When the Ni-Fe compound NiFe (space group P-6m2) is calculated with PET-OMat-S (machine-learned potential), the volume is 11 Å^3/atom. In experiments on NiFe (P4/mmm), the volume is 11.49 Å³/atom (diffraction). We ran PET-OMAD-S (machine-learned potential) on rock-salt scandium monosulfide (space group Fm-3m) (-0.75% biaxial strain in the (110) plane) and found that its volume is 17 Å^3/atom. In experiments on unstrained ScS (Fm-3m), the volume is 17.23 Å³/atom (diffraction). When CoSi₂ (cobalt disilicide) (space group Cmce) is calculated with PBE, the volume is 13 Å^3/atom. Experiment gives CoSi2 (Fm-3m) a volume of 12.87 Å³/atom (diffraction). When TiTaO4 (space group Cmmm) is calculated with MACE-MPA-0 (machine-learned potential), the volume is 11 Å^3/atom.